We ran PBE+D3(BJ) on In3AlNAs3 (No. 156) and found that its V/N is 23.9 Å3/atom.

When CrFeCuIn (No. 99) (under 2 GPa) is calculated with SevenNet-l3i5 (machine-learned potential) (remark: not the ground state), the V/N is 14.3 Å3/atom.

We ran SevenNet-l3i5+D3(BJ) (machine-learned potential) on SrPbTi2O6 (No. 38) and found that its V/N is 12.4 Å3/atom.

We ran PET-OMat-S (machine-learned potential) on MoCrSb4 (No. 10) (under biaxial strain of -1% in the (001) plane) and found that its V/N is 23.0 Å3/atom.

Experimentally, ZrTiSe4 (P2/m) at ambient pressure has a volume of 23.13 Å³/atom (diffraction). We ran GGA-PBE on ZrTiSe4 (No. 115) (under 1 GPa) and found that its V/N is 23.1 Å3/atom.

We ran MS2 on CaPbSn2O6 (No. 123) and found that its V/N is 13.2 Å3/atom.

When CrNbS4 (No. 65) (AFM stacking of FM (010) layers) is calculated with GGA-PBEsol, the V/N is 18.3 Å3/atom.

When YGaAlN3 (Cm) (Cm order with 57% unlike pairs) is calculated with GGA-PBE, the V/N is 13.1 Å3/atom.

In experiments on unstrained GeSe (Pnma), the volume is 22.57 Å³/atom (diffraction). When rhombohedral GeSe (R3m) (+2% biaxial strain in the (0001) plane) is calculated with GGA-PBE, the V/N is 24.1 Å3/atom.

When TiSi2O6 (No. 5) (under biaxial strain of +1% in the (100) plane) is calculated with PET-OMAD-S (machine-learned potential), the V/N is 15.2 Å3/atom.

Experiment gives AgCl (Fm-3m) a volume of 21.33 Å³/atom (diffraction). When NaCl-type AgCl is calculated with MS2, the V/N is 21.2 Å3/atom.

Experimentally, AlH3 (Pnnm) has a volume of 9.52 Å³/atom (293 K, diffraction). When alpha-AlH3 is calculated with r²SCAN, the V/N is 8.3 Å3/atom.

We ran PET-OMat-S (machine-learned potential) on Hf2ZrNbO8 (No. 25) (under biaxial strain of -2% in the (001) plane) and found that its V/N is 10.9 Å3/atom.

We ran GGA-PBE on Ba3CdTa2O9 (No. 164) (under biaxial strain of -0.75% in the (0001) plane) and found that its V/N is 14.9 Å3/atom.

When RbLaAl2As2 (No. 6) is calculated with GGA-PBE, the V/N is 33.5 Å3/atom.

When In3GaSe3S (P3m1) is calculated with PET-OMAD-S+D3(BJ) (machine-learned potential), the V/N is 25.6 Å3/atom.